Calculated properties

ordered In0.5Ga0.5Bi(001) (space group P-4m2, tetragonal) (4.8 Å film) was studied in PBE+D3(BJ) (remark: doubtful), where its average DOS within approximately ±0.2 eV of the Fermi level equals 0.283 states/eV per atom. The (100) surface of BiSbTe3 (space group Immm) (9.1 Å film) was studied in PBE (remark: doubtful), where its average DOS within approximately ±0.2 eV of the Fermi level equals 0.397 states/eV per atom. The (110) surface plane of CoNiSi2 (cobalt nickel silicide) (space group P4/mmm, tetragonal) (5.9 Å film) was studied in PBEsol, where its average DOS within approximately ±0.2 eV of the Fermi level equals 0.522 states/eV per atom. Within PBE, the (10-10) surface of Hf2CO (space group R-3m) (3.8 Å film) is found to have an average DOS within approximately ±0.2 eV of the Fermi level of 0.465 states/eV per atom. Within r2SCAN, ordered Mg0.75Cd0.25(111) (space group Pm-3m, cubic) (10.0 Å film) is found to have an average DOS within approximately ±0.2 eV of the Fermi level of 0.421 states/eV per atom. The (010) surface plane of MnNiP (manganese nickel phosphide) (space group Pnma, orthorhombic) (3.4 Å film) was studied in PBE, where its average DOS within approximately ±0.2 eV of the Fermi level equals 0.716 states/eV per atom, its near-E_F spin polarization equals -13.56 % and its largest local magnetic moment (spin contribution) equals 3.265 μB. When VMn2Al (Fm-3m) is measured, the ordered moment is 1.5 μB (for Mn, give or take 0.3, by neutron diffraction). L21 VMn2Al was studied in PBE (remark: doubtful), where its average DOS within approximately ±0.2 eV of the Fermi level equals 0.704 states/eV per atom, its ⟨v_F⟩ equals 2.219 10⁵ m/s, its near-E_F spin polarization equals -93.73 % and its largest local magnetic moment (spin contribution) equals 1.356 μB. Within PBE+rVV10L, a (100) film of Ni2GeSi (about 9 Å thick) is found to have an average DOS within approximately ±0.2 eV of the Fermi level of 0.375 states/eV per atom. intermetallic AuNiSn(001) (space group I4/mmm, tetragonal) (6.3 Å film) was studied in LDA, where its average DOS within approximately ±0.2 eV of the Fermi level equals 0.842 states/eV per atom. Within PBE, intermetallic AlCu (space group C2/m, monoclinic) is found to have an average DOS within approximately ±0.2 eV of the Fermi level of 0.306 states/eV per atom and a ⟨v_F⟩ of 9.656 10⁵ m/s. LaAuGe (space group P63mc) was studied in PBEsol (remark: doubtful), where its average DOS within approximately ±0.2 eV of the Fermi level equals 0.185 states/eV per atom. Within WC, corundum-type V2O3(0001) (space group R-3c, rhombohedral) (7.2 Å film) is found to have an average DOS within approximately ±0.2 eV of the Fermi level of 0.543 states/eV per atom, a near-E_F spin polarization of 92.38 % and a largest local magnetic moment (spin contribution) of 2.039 μB.